formula, space group, system, theory, V/N [Å³ per atom], measured
In5NP2As2, R3m, -, AM05, 25.0, -
In2GaNSb2, P3m1, -, r2SCAN+SOC, 25.9, -
tetragonal Pd2Ti, "I4/mmm, #139", +2% strain applied along the [100] axis, HSE06, 15.1, -
BaCu2HfTe4, I222, -, PET-OMAD-S (machine-learned potential), 31.0, -
rhombohedral CrRbTe2, "R3m, #160", -, HSE06, 31.2, -
δ-AuSn, "P6_3/mmc, #194", -, PBEsol+SOC, 22.3, volume 22.35 Å³/atom (diffraction)
Ti2AlC, R3m, -, PBEsol, 13.6, -
VAu3, Pm-3m, -, SevenNet-l3i5 (machine-learned potential), 17.6, -
tetragonal AlCsTe2, "I4/mcm, #140", -, PET-MAD-S 1.6 (machine-learned potential), 37.6, -
cubic InLaPdSr, "F-43m, #216", -, r2SCAN-L, 28.7, -
trigonal AsIn2N, "P3m1, #156", -3% biaxial strain parallel to (10-10), PET-MAD-S 1.6 (machine-learned potential), 20.7, -
rhombohedral As2Ga2In5P5, "R3m, #160", +0.75% biaxial strain parallel to (0001), r²SCAN, 25.2, -
PdTe5, P2/m, -, BEEF-vdW, 30.4, -
rhombohedral AsB2N, "R3m, #160", -, PET-OMat-S (machine-learned potential), 9.9, -
orthorhombic Ag2Au3, "Immm, #71", -, PBEsol, 16.8, -
monoclinic Mg3SeTe3Zn, "Cm, #8", -, HISS, 30.4, -
RbSnH, P21/m, -, PET-MAD-S 1.6 (machine-learned potential), 30.6, -
orthorhombic Cd2S3Zn, "Cmc2_1, #36", -, PET-OMat-S (machine-learned potential), 24.0, -
Ca2SrTi2O7, I4/mmm, -, MACE-MPA-0 (machine-learned potential), 12.6, -
trigonal BeHPSr, "P3m1, #156", -, HSEsol, 14.8, -
trigonal Se4Ta3Te4W, "P3m1, #156", -, SCAN+rVV10, 23.9, -
orthorhombic Cu2OS, "Fmmm, #69", -, PBEsol, 13.9, -
trigonal Cs3Na2RbSb2, "P3m1, #156", -, LDA, 40.6, -
SnAgSb, P4/nmm, -, PBEsol, 24.5, -
Y4RuAg3, P4/mmm, -, r²SCAN, 22.7, -
tetragonal Br5FHfRb2, "I4mm, #107", -, MS1, 35.0, -
tetragonal silver lanthanum double molybdate, "I-4, #82", -, HSE06, 14.2, -
rhombohedral lithium selenoindate, "R-3m, #166", -, PBEsol, 21.1, -
tetragonal CdI4Li2, "P-42m, #111", -, PET-OMat-S (machine-learned potential), 38.5, -
orthorhombic AgAu3P2Sb2Sr4, "Imm2, #44", -, HSE06, 25.9, -
orthorhombic Se5SnZn4, "Imm2, #44", +1% biaxial strain parallel to (001), PBEsol, 24.7, -
orthorhombic InMg3Ni2Rh2, "Fmmm, #69", -, MACE-MPA-0 (machine-learned potential), 15.2, -